Simulation summary

crystal	space group	system	measured	functional	remark	result
(001)-oriented Hf2Pd surface	I4/mmm	-	-	r²SCAN+rVV10	-	workfunction 4.47 eV
Zr2Sn2C	R-3m	-	-	r2SCAN meta-GGA	-	net spin moment 0.00 μB per atom
VO(AsO4)	P4/n	-	VO(AsO4) (P21/c): volume = 11.92 Å³/atom (298 K, diffraction)	r2SCAN meta-GGA	-	atomic volume 11.9 Å³ per atom
Pt3Zn	P2/m	-	-	DFT (PBEsol)	-	formation enthalpy -0.29 eV atom⁻¹
KLiAu2O4	Pmmm	-	-	HSE06+D3	-	computed electronic band gap 2.98 eV
Pt/Co3/Cu1 at −2% strain	-	-	-	Quantum ESPRESSO (ultrasoft)	-	work function (WF) 4.68 eV
CaLuPd2	P4/mmm	H at an interstitial site	-	r2SCAN meta-GGA	-	binding energy of a single interstitial H atom 0.50 eV; effective volume of one added hydrogen atom 1.7 Å³; H-induced change in net cell magnetic moment (one atom added) 0.00 Bohr magnetons
Pd/Rh(100) system at a growth temperature of 570 K and a deposition flux of 70 monolayers/s	-	-	-	DFT (PBE)	-	terrace diffusion barrier 0.725 eV
ThSnCl6	P-6	-	-	r²SCAN+rVV10	-	formation enthalpy -2.07 eV atom⁻¹
(110)-oriented CsCl-type PtAl surface	-	-	-	DFT (PBE)	-	E_surf 0.98 J/m^2
Pd3Zn/Ir(111) at +0.5% strain, 180 °C	-	-	-	our DFT code (PBE)	-	d-band centroid -2.32 eV; minimum exchange energy with the second layer 0.54 eV; ν_C–O (on-top CO) 2055 cm-1; Θ_CO 0.50 ML
1.1 µm of AlAs, doped to 1e15 cm⁻³	-	-	-	DFT (PBEsol)	-	formation enthalpy from the binaries 0.0 meV atom⁻¹
BaAl3	Cmcm	H at an interstitial site	-	r2SCAN meta-GGA	-	binding energy of a single interstitial H atom 0.56 eV; effective volume of one added hydrogen atom -1.9 Å³; H-induced change in net cell magnetic moment (one atom added) 0.70 Bohr magnetons
InAs: the InAs(110) surface with 1 O and 2 S added, structure 2c2626	-	-	-	r2SCAN meta-GGA	-	energy relative to the initial configuration -3.34 eV
Tl(BF4)F2	P21	gap: HSE06, wavelength: 589, thickness: 500	-	r²SCAN with spin-orbit coupling, by independent particles and with the shift to HSE06's gap, at long wavelengths	-	index of refraction n(λ → ∞) at the independent-particle level with spin-orbit effects 1.56; long-wavelength birefringence in the independent-particle approximation with spin-orbit coupling 0.062
WMoO6	P21	-	-	G0W0 from r²SCAN	-	quasi-particle gap from single-shot GW 3.28 eV
MgO: MgO with 1 C, 2 O, 1 Ti and 1 H added, and 1 Mg removed, in charge state +1, structure bfb425	-	-	-	r2SCAN meta-GGA	-	energy relative to the initial configuration -0.32 eV
YIrSn	P-62m	-	-	r2SCAN meta-GGA	-	atomic volume 21.1 Å³ per atom
Ge(OMe)(N1CCC1)3, 100 °C	-	-	-	B3LYP-D3(BJ) saddle energies with OrbMol vibrations in transition-state theory and a hole-coating simulation	-	log₁₀ of the exposure P·t required to coat the hole, in Pa·s 1.47; log₁₀ of the slower surface's fractional coverage θ_slow -9.28
DyNiOsSi2	I-4m2	-	-	r2SCAN meta-GGA	4f moments left out	net spin moment 0.00 μB per atom
YFeBr	P-3m1	-	-	r²SCAN+rVV10	the magnetic order is undecided	net spin moment 0.39 μB per atom
SmNiBi2	P4/nmm	-	-	r2SCAN meta-GGA	-	atomic volume 24.8 Å³ per atom
Hg2AsCl2	C2/m	-	-	r²SCAN+rVV10	-	crystal density 7.16 g/cm³; energy relative to competing phases -8 meV atom⁻¹; cohesive energy per atom 2.03 eV atom⁻¹
NaLiSe	P63/mmc	-	-	r²SCAN+U ΔSCF, scaled to measurement	-	absorption energy E_abs of the lowest Eu²⁺ 4f→5d transition 2.61 eV; 5d → 4f emission energy E_em of Eu²⁺ 2.38 eV
ZrO2: monoclinic ZrO2 with 2 Al and 1 Cl added, and 2 Zr removed, in charge state −1, structure b98b2e	-	-	-	our DFT code (PBEsol)	-	energy relative to the initial configuration -1.51 eV
LiMnO4	Cmcm	-	-	HSE06 hybrid DFT	-	computed electronic band gap 2.59 eV
Cu6Ga4S9	Cm	-	-	r2SCAN meta-GGA	-	net spin moment 0.00 μB per atom
Bi2MnO6	P312	-	-	r2SCAN meta-GGA	-	net spin moment 0.00 μB per atom
CaYSi2	Pmmn	-	-	r2SCAN meta-GGA	-	net spin moment 0.00 μB per atom
GaN–AlN alloy (15% AlN) doped with Sr to 10^15.3 cm⁻³, grown at 1250 °C, anion share 0.6 and a hydrogen partial pressure of 10^−2 bar, with a post-growth anneal at 800 °C	-	-	-	our DFT code (r²SCAN)	hydrogen from H2 or its compound with the anion, whichever gives it the lower chemical potential	Fermi energy at 300 K 0.512 eV; acceptor level measured from the valence-band edge 0.608 eV
Al3GaAs4 (1.65 µm, 1e15 cm⁻³ doping)	-	-	-	VASP (mBJ)	-	voltage at breakdown 71.8 V; impact-ionization threshold energy of electrons E_th,e 3.36 eV
LiLaGe	P-62m	-	-	DFT (PBE)	-	net spin moment 0.00 μB per atom